beta-magnesium molybdate; GW (G0W0@r2SCAN); computed maximum gap around the Fermi energy 6.590 eV; computed energy gap between occupied and unoccupied states 6.590 eV [expt.: band gap 4.97 eV (single crystal, optical absorption edge)]
chalcopyrite CuBSe2 (space group I-42d, tetragonal), iron-for-copper substitution, substitution level 1/8; r2SCAN+rVV10; computed maximum gap around the Fermi energy 1.099 eV; computed energy gap between occupied and unoccupied states 1.099 eV
KSO4 (space group P-1), F substituting for O (site 4 of 4), 1 in 16; DD-r2SCANH (remark: doubtful); computed maximum gap around the Fermi energy 5.563 eV
orthorhombic CuLaBaTe3 (space group Pnma, orthorhombic), selenium-for-tellurium substitution (site 2 of 3), Se doping level: 4.17%; DFT-HSE06; computed maximum gap around the Fermi energy 1.445 eV; computed energy gap between occupied and unoccupied states 1.445 eV